CuO2 in Fd-3m by SevenNet-l3i5 (machine-learned potential) => volume 11.6 Å³/atom; vs experiment: CuO2 (Fmmm): volume 18.93 Å³/atom (diffraction)